DFT results

1. BiHInRb (space group #160), neutral Bi vacancy, relative to the pure elements, supercell of 32 atoms: optB86b-vdW (remark: doubtful: it includes the strain energy of another functional's geometry) formation energy 1.66 eV
2. Co5Ni2Rh (space group #59), (100) facet, 8.1 Å thick film: PBEsol magnetic moment 1.37 μB/atom
3. PdSe2 (space group #205), Pd-site Hf, 1/8 substitution: optB88-vdW (remark: doubtful: it includes the strain energy of another functional's geometry) ΔE_sub -1.86 eV
4. CdLaPd (space group #157): r2SCAN mean density of states in a window of roughly ±0.4 eV centred on EF 0.685 states/eV per atom
5. B2Co5Si (space group #69): AM05 mean density of states in a window of roughly ±0.4 eV centred on EF 1.055 states/eV per atom, near-EF spin polarization -23.13 %, largest on-site spin moment 0.510 μ_B
6. monoclinic Cu2GeS3: PBEsol heat of formation -0.37 eV per atom [experiment: formation enthalpy -213.7 kJ/mol, or -0.3691 eV/atom (298 K, EMF with Cu4RbCl3I2 solid electrolyte)]
7. MgAg2GeS4 (space group I-4), P substituting for S, 1 in 16: r2SCAN+D3(BJ) (remark: doubtful: it includes the strain energy of another functional's geometry) ΔE_sub 2.08 eV
8. CaMg6ZnO8 (space group P4/mmm), neutral Li interstitial, 32-atom cell, from the pure elements: HSE06 (remark: doubtful: it includes the strain energy of another functional's geometry) formation energy 4.00 eV